{"formula": "RbInF2Cl2", "sg": "#123", "case": "lattice parameters set to CsInF2Cl2 values", "xc": "HSE06+BSE", "binding energy E_b of the lowest-energy direct exciton [eV]": 1.035, "lowest bright exciton energy [eV]": 3.936, "power reflection coefficient at 589 nm [%]": 7.208, "optical constant n at 589 nm": 1.734}
{"formula": "K6F4BrCl", "sg": "#12", "xc": "HSE06+BSE", "binding energy E_b of the lowest-energy direct exciton [eV]": 1.362, "lowest bright exciton energy [eV]": 4.889, "refractive index at λ = 589 nm from the Bethe–Salpeter equation": 1.591}
{"formula": "Fr2CaCl4", "sg": "#139", "xc": "HSE06+BSE", "binding energy E_b of the lowest-energy direct exciton [eV]": 0.881, "lowest bright exciton energy [eV]": 5.284, "refractive index at λ = 589 nm from the Bethe–Salpeter equation": 1.781}
{"formula": "AlB2N3", "sg": "#186", "case": "at a pressure of 4 GPa", "xc": "HSE06+BSE", "binding energy E_b of the lowest-energy direct exciton [eV]": 0.392, "lowest bright exciton energy [eV]": 6.259, "refractive index at λ = 589 nm from the Bethe–Salpeter equation": 2.178}
{"formula": "CsLaTeSe", "sg": "#160", "xc": "HSE06+BSE", "remark": "doubtful", "binding energy E_b of the lowest-energy direct exciton [eV]": 0.455, "lowest bright exciton energy [eV]": 2.397}
{"formula": "BN", "sg": "Fmm2", "case": "-2% biaxial strain in the (010) plane", "xc": "HSE06+BSE", "binding energy E_b of the lowest-energy direct exciton [eV]": 0.730, "lowest bright exciton energy [eV]": 5.226, "refractive index at λ = 589 nm from the Bethe–Salpeter equation": 2.180, "experiment": "unstrained BN (hexagonal, P63/mmc): exciton binding energy 130 meV; unstrained BN (phase not stated): refractive index 2.117 (at 589 nm, cation coordination 4, mean if anisotropic)"}
{"formula": "HfSiO4", "sg": "I41/amd", "xc": "HSE06+BSE", "binding energy E_b of the lowest-energy direct exciton [eV]": 1.020, "lowest bright exciton energy [eV]": 6.523, "refractive index at λ = 589 nm from the Bethe–Salpeter equation": 2.020}
{"formula": "alpha-dilithium oxide", "case": "(110) in-plane biaxial strain of +0.8%", "xc": "HSE06+BSE", "binding energy E_b of the lowest-energy direct exciton [eV]": 0.953, "lowest bright exciton energy [eV]": 6.099, "refractive index at λ = 589 nm from the Bethe–Salpeter equation": 1.814, "experiment": "unstrained Li2O (Fm-3m): refractive index 1.644 (at 589 nm, handbook value)"}
{"formula": "GeAl2O4", "sg": "Ama2", "xc": "HSE06+BSE", "binding energy E_b of the lowest-energy direct exciton [eV]": 0.857, "lowest bright exciton energy [eV]": 4.558, "refractive index at λ = 589 nm from the Bethe–Salpeter equation": 1.953}
{"formula": "RbAsS2", "sg": "#9", "case": "(010) in-plane biaxial strain of +2%", "xc": "HSE06+BSE", "binding energy E_b of the lowest-energy direct exciton [eV]": 1.025, "lowest bright exciton energy [eV]": 1.841}
{"formula": "La2S2BrI", "sg": "Pmm2", "xc": "HSE06+BSE", "remark": "doubtful", "binding energy E_b of the lowest-energy direct exciton [eV]": 0.692, "lowest bright exciton energy [eV]": 3.304, "refractive index at λ = 589 nm from the Bethe–Salpeter equation": 2.266}
{"formula": "SrPbSn2O6", "sg": "#146", "case": "ε_[0001] = -1.6%, uniaxial", "xc": "HSE06+BSE", "binding energy E_b of the lowest-energy direct exciton [eV]": 0.469, "lowest bright exciton energy [eV]": 3.342, "refractive index at λ = 589 nm from the Bethe–Salpeter equation": 2.246}
{"formula": "InAlCl6", "sg": "C2", "case": "+0.5% biaxial strain in the (001) plane", "xc": "HSE06+BSE", "binding energy E_b of the lowest-energy direct exciton [eV]": 1.315, "lowest bright exciton energy [eV]": 4.234, "refractive index at λ = 589 nm from the Bethe–Salpeter equation": 1.941}
{"formula": "Si2CN4", "sg": "#41", "case": "shear strain of +2.25% between the [001] and [100] directions", "xc": "G0W0+BSE", "binding energy E_b of the lowest-energy direct exciton [eV]": 1.552, "refractive index at λ = 589 nm from the Bethe–Salpeter equation": 1.851}
{"formula": "ordered CsCd0.5Zn0.5F3", "sg": "#225", "xc": "HSE06+BSE", "binding energy E_b of the lowest-energy direct exciton [eV]": 0.825, "refractive index at λ = 589 nm from the Bethe–Salpeter equation": 1.661}
{"formula": "Na2SnTeO6", "sg": "#146", "case": "ε_[0001] = +2%, uniaxial", "xc": "HSE06+BSE", "binding energy E_b of the lowest-energy direct exciton [eV]": 0.880, "refractive index at λ = 589 nm from the Bethe–Salpeter equation": 1.901}
{"formula": "CsKSeF6", "sg": "#149", "xc": "HSE06+BSE", "binding energy E_b of the lowest-energy direct exciton [eV]": 2.465, "lowest bright exciton energy [eV]": 3.401, "refractive index at λ = 589 nm from the Bethe–Salpeter equation": 1.585}
{"formula": "Sr2V2O7", "sg": "C2/m", "xc": "HSE06+BSE", "binding energy E_b of the lowest-energy direct exciton [eV]": 2.497, "lowest bright exciton energy [eV]": 3.067}
{"formula": "CaBiSbF8", "sg": "#8", "xc": "HSE06+BSE", "binding energy E_b of the lowest-energy direct exciton [eV]": 1.330, "lowest bright exciton energy [eV]": 4.883, "refractive index at λ = 589 nm from the Bethe–Salpeter equation": 1.825}
{"formula": "CsBrF2", "sg": "Pnnm", "case": "at 4 GPa", "xc": "HSE06+BSE", "binding energy E_b of the lowest-energy direct exciton [eV]": 3.111, "lowest bright exciton energy [eV]": 3.743}
{"formula": "MgSeO4 (magnesium selenate)", "sg": "#82", "case": "(001) in-plane biaxial strain of -0.75%", "xc": "HSE06+BSE", "binding energy E_b of the lowest-energy direct exciton [eV]": 2.955, "lowest bright exciton energy [eV]": 4.717, "refractive index at λ = 589 nm from the Bethe–Salpeter equation": 1.570}
{"formula": "LiPF6", "sg": "Fm-3m", "xc": "HSE06+BSE", "binding energy E_b of the lowest-energy direct exciton [eV]": 3.424, "lowest bright exciton energy [eV]": 8.313, "refractive index at λ = 589 nm from the Bethe–Salpeter equation": 1.388}
{"formula": "Tl2HfCl2Br4", "sg": "#12", "xc": "HSE06+BSE", "binding energy E_b of the lowest-energy direct exciton [eV]": 0.957, "lowest bright exciton energy [eV]": 3.401, "refractive index at λ = 589 nm from the Bethe–Salpeter equation": 2.269}
{"formula": "Sr2Zn2OSe2F2", "sg": "#139", "xc": "HSE06+BSE", "binding energy E_b of the lowest-energy direct exciton [eV]": 0.489, "refractive index at λ = 589 nm from the Bethe–Salpeter equation": 2.358}